| formula | symmetry | case | functional | remark | result | measured |
|---|---|---|---|---|---|---|
| PSO | I4/mmm, #139 | - | rSCAN | doubtful: it includes the strain energy of another functional's geometry | formation energy -0.12 eV/atom | - |
| rocksalt YN | Fm-3m, #225 | -0.75% uniaxial strain along [001] | TM | - | volume 14.5 Å³/atom | unstrained YN (Fm-3m): volume 14.65 Å³/atom (diffraction) |
| TaWCo6 | Pmm2, #25 | -2% biaxial strain in the (001) plane | EAM (force field) | - | volume 12.0 Å³/atom | - |
| AgAuGa2O4 | C2, #5 | - | MACE-MPA-0+D3(BJ) (machine-learned potential) | without LO-TO splitting | highest zone-center phonon 681 cm-1 | - |